Simulation summary

formula, space group, case, measured, theory, remark, result
AgAl, P-6m2, "(11-20) surface, 10.4 Å film", -, PBE+D3(BJ), doubtful: it includes the strain energy of another functional's geometry, γ_surf 1.30 J/m^2
CdZn4Se5, I-4m2, -, "Cd0.2Zn0.8Se (alloy, zincblende, F-43m): band gap = 2.37 eV (film, 300 K, spectroscopic ellipsometry)", DFT (LDA), -, calculated E_gap 0.99 eV